DFT results

| Compound | Space group | Functional | Result | expt. |
|---|---|---|---|---|
| half-Heusler LiGaSi | - | PBE | G-modulus 47 GPa; elastic modulus (E) 112 GPa | - |
| copper cobalt oxide Cu$_{2}$CoO$_{3}$ | Pmmn | r2SCAN+U | E$_{f}$ -0.9 eV per atom | - |
| Tl$_{2}$O$_{3}$ (thallium(III) oxide) | P2$_{1}$ | r2SCAN | E$_{f}$ -0.7 eV per atom | Tl2O3 (Ia-3): formation enthalpy = -394.6 kJ/mol (298.15 K) |
| BaIn$_{2}$SiS$_{6}$ | Cc | HSE06 | computed bandgap 3.6 eV | - |
| Ag$_{2}$FeGeSe$_{4}$ | I$\bar{4}$2m | r2SCAN | crystallographic density D$_{x}$ 5.54 g/cm3; ΔE vs. competing phases 26 meV/atom; atomisation energy per atom 3.31 eV per atom | - |
| 4H-strontium manganite | - | r2SCAN+U+rVV10 | E$_{f}$ -2.6 eV per atom | - |
| AlCrVSe₄ | Pmc2₁ | r2SCAN | atomic volume 22 Å³ per atom | - |
| Sr-Ca-Pb compound SrCaPb | F$\bar{4}$3m | mBJ | computed Tran–Blaha modified Becke–Johnson (TB-mBJ) electronic band gap 0.97 eV | - |
| MnI$_{2}$·4H$_{2}$O | P4/m | r2SCAN with spin-orbit coupling, self-consistent | magnetic anisotropy constant K (r²SCAN, self-consistent) -0.60 MJ/m³; MAE per magnetic atom (r2SCAN, self-consistent) -0.808 meV | - |
| potassium sodium manganese oxide KNaMn$_{2}$O$_{4}$ | Pmmn | r2SCAN+U+rVV10 | largest site-resolved magnetic moment 3.31 μB; saturation magnetization 0.00 T; E(lowest non-FM order) − E(FM) -67 meV per magnetic atom | - |
| Ba2BiTaO6 | R-3 | r2SCANh | computed smallest direct band-gap energy E$_{g}$,dir 3.59 eV; crystallographic density D$_{x}$ 8.06 g/cm3; ΔE vs. competing phases 15 meV/atom | Ba2BiTaO6 (R-3): band gap = 3.2 eV (film, 40 nm, optical absorption) |
| CuCdPd2O4 | P42/mmc | r2SCAN | atomic volume 11 Å³ per atom | - |
| cesium sodium europium bromide Cs$_{2}$NaEuBr$_{6}$ | Fm$\bar{3}$m | PBEsol | energy to promote an f electron to empty band states (Hubbard-I limit) 8.5 eV | - |
| P (phosphorus) | I$\bar{4}$3d | r2SCAN+rVV10 | crystallographic density D$_{x}$ 3.07 g/cm3; ΔE vs. competing phases 508 meV/atom; atomisation energy per atom 3.04 eV per atom; electronic density of states at the Fermi level N(E$_{F}$) 0.60 per eV per atom | P (phase not stated): cohesive energy = 314.6 kJ/mol (enthalpy of atomization at 298 K); P (yellow (white) phosphorus, I-43m): density = 1.82 g/cm³ (293 K) |
| Ca$_{6}$GaSiN$_{2}$ | P4/mmm | r2SCAN | E$_{f}$ -0.8 eV per atom | - |
| CsAlO$_{2}$ (cesium aluminate) | P2/m | r2SCAN | computed smallest direct band-gap energy E$_{g}$,dir 4.96 eV | - |
| Mn-Co-Ga compound Mn$_{5}$CoGa$_{2}$ | I$\bar{4}$2d | r2SCAN | largest site-resolved magnetic moment 3.63 μB; saturation magnetization 0.25 T; absolute DOS spin polarization at E$_{F}$ 41 %; E(lowest non-FM order) − E(FM) -111 meV per magnetic atom | - |
| anti-Th3P4-type Sm$_{4}$Bi$_{3}$ | - | the Hubbard-I limit (on PBEsol, with multiplets scaled to measurement) | position of the empty 4f level relative to E$_{F}$ 0.10 eV; lanthanide valence in the Hubbard-I approximation 3 | - |
| BaFe$_{2}$As$_{2}$ (Ba122) | I4/mmm | HSE06 | computed smallest direct band-gap energy E$_{g}$,dir 0.53 eV | - |
| rubidium bismuth titanium oxide RbBiTi$_{2}$O$_{6}$ | R3m | HSE06 | computed smallest direct band-gap energy E$_{g}$,dir 4.09 eV | - |
| BaAl$_{2}$Sb$_{2}$O$_{7}$ | R32 | r2SCAN | bulk elastic modulus 61 GPa | - |
| W-Os-Pt compound WOsPt | P2$_{1}$/m | r2SCAN | net magnetization 0.0 μ_B/atom | - |
| barium bismuth indium sulfide Ba$_{2}$BiInS$_{5}$ | Cmc2$_{1}$ | PBE | computed smallest direct band-gap energy E$_{g}$,dir 1.80 eV | - |
| Y-Ir-Ga compound YIr$_{2}$Ga$_{3}$ | P6/mmm | r2SCAN | net magnetization 0.0 μ_B/atom | - |
| strontium chromium iridium oxide Sr$_{2}$CrIrO$_{6}$ | I4/m | r2SCAN | crystallographic density D$_{x}$ 7.24 g/cm3; ΔE vs. competing phases 32 meV/atom; atomisation energy per atom 5.39 eV per atom; electronic density of states at the Fermi level N(E$_{F}$) 0.18 per eV per atom | - |
| RbWF$_{6}$ (rubidium hexafluorotungstate(V)) | R$\bar{3}$m | PBE | crystallographic density D$_{x}$ 4.29 g/cm3; ΔE vs. competing phases -69 meV/atom; atomisation energy per atom 4.75 eV per atom | - |
| wolframite-type gallium tantalate | P2/c | HSEsol | atomic volume 10 Å³ per atom | - |
| Gd3Al2CN3 | R3m | r2SCAN | atomic volume 14 Å³ per atom | - |
| ZnGaAsTe | R3m | HSE06 with spin-orbit coupling | minimum direct gap minus fundamental gap from HSE06 with spin-orbit coupling 0.00 eV; HSE06 energy gap without minus with spin-orbit interaction 0.26 eV | - |
| Ti-Nb-Os-Cu compound Ti$_{4}$NbOs$_{2}$Cu | P4/mmm | LDA | net magnetization 0.0 μ_B/atom | - |
| rock-salt potassium fluoride | - | r2SCAN+rVV10 | G-modulus 19 GPa; elastic modulus (E) 48 GPa | shear modulus = 16 GPa, Young's modulus = 42.58 GPa (NaCl structure, polycrystal, 298 K, Voigt-Reuss-Hill average of single-crystal constants, from single-crystal elastic constants) |
| lithium manganese cobalt phosphide Li$_{3}$Mn$_{2}$CoP$_{3}$ | P4/nmm | r2SCAN | E$_{f}$ -0.7 eV per atom | - |